Calculated properties

We ran DFT (PBEsol) on L10 VPt and found that its volume is 13.8 Å³ per atom. As measured, it has a volume of 14.08 Å³/atom (diffraction).
We ran DFT (PBEsol) on intermetallic IrFe8 [I4/mmm] (remark: doubtful) and found that its volume is 10.7 Å³ per atom.
We ran DFT (PBEsol) on the scandium bismuth selenide Sc5BiSe4 [Immm] and found that its volume is 20.9 Å³ per atom.
We ran r2SCAN meta-GGA on Ti9Zn3CN2 [P-3m1] and found that its volume is 13.9 Å³ per atom.
When molybdenum [Im-3m] is calculated with r2SCAN meta-GGA, the volume is 15.7 Å³ per atom. When Mo (Im-3m) is measured, the volume is 15.58 Å³/atom (diffraction).
When intermetallic MgAg2Al2 [P-1] is calculated with MACE-MPA-0 (machine-learned potential) (remark: doubtful), the volume is 17.8 Å³ per atom.
When the scandium sulfide Sc6S5 [C2/m] is calculated with r2SCAN+D3(BJ), the volume is 18.3 Å³ per atom.
We ran r2SCAN meta-GGA on Co2AlSiGe2 [P-4m2] and found that its volume is 13.9 Å³ per atom.
We ran PET-OMat-S (machine-learned potential) on ordered MgHfSb0.25As0.75 [Amm2] and found that its volume is 21.1 Å³ per atom.
When CsCl-type ScAg is calculated with PET-OMat-S (machine-learned potential), the volume is 20.3 Å³ per atom. Experimentally, ScAg (Pm-3m) has a volume of 19.86 Å³/atom (diffraction).
We ran MACE-MPA-0 (machine-learned potential) on CaIrO3 [R-3] and found that its volume is 13.0 Å³ per atom. As measured, CaIrO3 (Cmcm) has a volume of 11.34 Å³/atom (diffraction).
We ran r2SCAN meta-GGA on intermetallic Ta4NbW [P4/mmm] and found that its volume is 17.6 Å³ per atom.
When A15 Ti3Ir [Pm-3n] is calculated with DFT (PBEsol), the volume is 15.2 Å³ per atom. Experimentally, it has a volume of 15.64 Å³/atom (diffraction).
When AgCo4MnTe5Se3 [Cm] is calculated with DFT (PBEsol), the volume is 20.6 Å³ per atom.
When ordered BaSi0.75Ge0.25N2 [P-4] is calculated with r2SCAN meta-GGA, the volume is 14.8 Å³ per atom.
When ordered BaZn0.5Hg1.5AlGe [C2] is calculated with r2SCAN meta-GGA, the volume is 24.4 Å³ per atom.
We ran HSE06 hybrid DFT on Ba2CaAlGaP4 [Cm] and found that its volume is 25.0 Å³ per atom.
We ran r2SCAN meta-GGA on the barium titanium nitride BaTiN2 [P4/nmm] and found that its volume is 16.0 Å³ per atom.
When Ba2AuO2F [R-3m] is calculated with HSE06 hybrid DFT, the volume is 22.7 Å³ per atom.
We ran HSE06 hybrid DFT on CuMgP2O7 [C2/c] and found that its volume is 10.8 Å³ per atom.
We ran HSE06+D3 on Zr3S5Te [R3] and found that its volume is 25.1 Å³ per atom.
We ran WC on Mg3SnSTeSe2 [Cm] and found that its volume is 23.2 Å³ per atom.
When the palladium nickel boride PdNi2B [Cmcm] is calculated with PET-OMat-S (machine-learned potential), the volume is 10.5 Å³ per atom.
We ran DFT (PBEsol) on La5PSe4 [I4/mmm] and found that its volume is 27.1 Å³ per atom.